DFT results

MoZnInF6 [P312]; r2SCAN+rVV10; total magnetic moment per atom: 0.33 μB per atom
Ba1 Mn1 Sb1 Sn1 [Cmcm, orthorhombic]; rMS-RPBEl; total magnetic moment per atom: 1.03 μB per atom
Ag1 Al1 S2 [P6_3/mmc, hexagonal]; PBE0; calculated minimum direct band gap: 3.621 eV [experimental value: Ag1 Al1 S2 (chalcopyrite, I-42d): band gap = 3.13 eV]
Au1 Zn2 [C2/m, monoclinic]; PBEsol; bulk modulus B: 120 GPa
Ag1 Ga2 Ni2 [P-3m1, trigonal]; PBEsol; mean atomic volume: 14.3 Å³/atom
BaCuP [I41md]; PET-OMat-S (machine-learned potential); lowest zone-center optical phonon frequency (negative if imaginary): 64.73 cm⁻¹
MgSi2 [R-3m]; r²SCAN; Debye temperature Θ_D from the average sound velocity: 522.1 K
ordered Cd0.75Zn0.25S [P-43m, cubic]; r²SCAN; calculated bandgap: 1.73 eV
CuRh2Zn [I-4m2]; PBEsol; direction-averaged ρλ: 10.23 10⁻¹⁶ Ω m²; in-plane ρλ product: 9.338 10⁻¹⁶ Ω m²; c-axis resistivity–mean free path product: 12.66 10⁻¹⁶ Ω m²; Poisson's ratio (Voigt–Reuss–Hill average): 0.359; longitudinal sound velocity v_l (polycrystalline): 5.245 km/s; S-wave velocity of the polycrystalline material: 2.462 km/s
NaLa2TaS5O [P1]; r²SCAN (remark: doubtful: the cell and its end members may not have kept one structure); E_mix (ref. NaLa2TaO6 and NaLa2TaS6, both R3): -18.38 meV per atom
Ag1 F2 K1 [R-3m, rhombohedral]; r²SCAN (remark: without LO-TO splitting); ω_max(Γ): 473 cm⁻¹
ZrGeO4 [I41/amd]; rigid-ion Morse (force field); elastic modulus C44: 46.77 GPa; Poisson's ratio (Voigt–Reuss–Hill average): 0.358; longitudinal sound velocity v_l (polycrystalline): 7.879 km/s; S-wave velocity of the polycrystalline material: 3.707 km/s; Debye temperature Θ_D from the average sound velocity: 545.4 K
Lu4 O1 [Pm-3m, cubic]; HSE06; lowest zone-center optical phonon frequency (negative if imaginary): 97.94 cm⁻¹
CaNi2Si [Pmmn]; PBEsol; mean atomic volume: 16.5 Å³/atom [experimental value: CaNi2Si (P63/mmc): volume = 17.16 Å³/atom (diffraction)]
zinc-blende BeSe, biaxially strained by +0.5% in the (001) plane; r²SCAN; mean atomic volume: 17.3 Å³/atom
O4 Pd1 Se1 [C2/c, monoclinic], uniaxial strain ∥ [100]: +3.6%, transverse dimensions constant; SevenNet-l3i5 (machine-learned potential); energy difference ΔE with respect to the unstrained lattice: 3.081 meV per atom; σ_uniaxial (tensile > 0): 1.622 GPa